Within GGA-PBEsol, the (001) surface plane of ordered Sn0.5Ge0.5O2 (space group #113) (12.2 Å film) is found to have an ionization energy of 5.88 eV. Within GGA-PBE, the (11-20) surface plane of ordered In0.5Ga0.25Al0.25N (space group #160) (8.3 Å film) is found to have an ionization energy of 5.14 eV. Within HSE06, the (11-20) surface of MgHg2S2Se (space group P3m1) (8.4 Å film) is found to have an electron affinity χ of 4.19 eV. Within PBE0@PBE, a nanosheet of ordered W0.5Mo0.5Se2 (space group #12) (2 layers) is found to have a theoretical energy gap of 2.35 eV. In experiments on W0.5Mo0.5Se2 (monolayer, P63/mmc), the optical gap is 1.63 eV (monolayer, 12 K, photoluminescence). The (100) surface plane of CaMnZn2 (space group #129) (8.1 Å film) was studied in GGA-PBEsol, where its total magnetic moment per atom equals 0.00 μB per atom. Within GGA-PBEsol, a nanosheet of ordered SnSTe0.25Se0.75 (remark: doubtful) is found to have an ionization energy of 5.50 eV. Within GGA-PBEsol, the (10-10) surface plane of AlVC2 (space group #186) (14.3 Å film) (remark: doubtful) is found to have a WF of 5.16 eV. Within GGA-PBEsol, a neutral H interstitial in TiNbAl6 (space group #12) (24-atom cell) is found to have an electronic DOS in a window of about ±0.4 eV centered on the Fermi energy of 0.261 states/eV per atom. Within HSE06@PBE, cubic Cs2SnBr6 is found to have a theoretical lowest direct bandgap of 2.361 eV. ordered In0.8Ga0.2As0.2P0.2Sb0.6 (space group #8) was studied in GGA-PBEsol, where its mass density equals 5.522 g/cm³, its average nearest-neighbour interatomic distance equals 2.592 angstrom, its cell parameter a equals 14.55 angstrom, its cell length b equals 4.412 angstrom, its lattice parameter c equals 10.78 angstrom and its β (conventional cell) equals 119.6 deg. ordered Sn0.5Ge0.5Bi2Te4 (space group #12) was studied in SevenNet-0 (machine-learned potential) (remark: doubtful: it includes the strain energy of another functional's geometry), where its ΔHf equals -0.26 eV per atom. The (100) surface plane of HfNbO4 (space group #59) (7.1 Å film) was studied in GGA-PBE, where its electron affinity χ equals 3.12 eV. Within GGA-PBE, the (100) surface plane of Ga2AlAs2Sb (space group #31) (8.2 Å film) is found to have an electron affinity χ of 4.04 eV. Neutral S on the Ta site in a sheet of TaS2 (36-atom cell, S-rich) was studied in PET-OMat-S (machine-learned potential), where its formation enthalpy equals 1.43 eV. ordered Ga0.2Al0.8As (space group #44) was studied in GGA-PBEsol, where its theoretical energy gap equals 1.34 eV. Within GGA-PBE, the (010) surface of MnFeCo2 (space group Imm2) (4.0 Å film) (remark: doubtful: it includes the strain energy of another functional's geometry) is found to have a γ_surf of 2.45 J m-2. Within GGA-PBE, In3Ga2As5 (space group Cm) (remark: without LO-TO splitting) is found to have an ω_max(Γ) of 239 1/cm. Experiment gives In0.6Ga0.4As (alloy, F-43m) a highest zone-centre phonon of 255 cm⁻¹ (far-infrared reflectivity). Within PBE+rVV10L, a neutral B interstitial in W (32-atom cell) is found to have an electronic DOS in a window of about ±0.4 eV centered on the Fermi energy of 0.489 states/eV per atom. A (100) slab of K5Ba2Sb3 (about 9 Å thick (on the ordered crystal's own axes), with Na for the outermost K) was studied in GGA-PBEsol, where its average nearest-neighbour interatomic distance equals 3.436 angstrom, its out-of-plane distance between the outermost atoms equals 6.087 angstrom and its substituent–host nearest-neighbor distance in the film equals 3.345 angstrom. beta-Ge3N4 (space group #176) was studied in PBE0@PBE, where its theoretical energy gap equals 4.61 eV. Within LDA, FeCo4 (space group #12) is found to have an electronic DOS in a window of about ±0.2 eV centered on the Fermi energy of 0.963 states/eV per atom, a spin polarisation of the electronic states near the Fermi level of -69.50 % and a largest atomic spin magnetic moment of 2.620 Bohr magnetons. Within HSEsol, marcasite-type FeP2 is found to have a theoretical lowest direct bandgap of 1.790 eV. The (11-20) surface plane of InCu2Sb (space group #187) (12.6 Å film) was studied in GGA-PBEsol, where its electronic DOS in a window of about ±0.2 eV centered on the Fermi energy equals 0.389 states/eV per atom. The (100) surface plane of TaAsP (space group #12) (12.0 Å film) was studied in GGA-PBE, where its γ_surf equals 1.54 J m-2.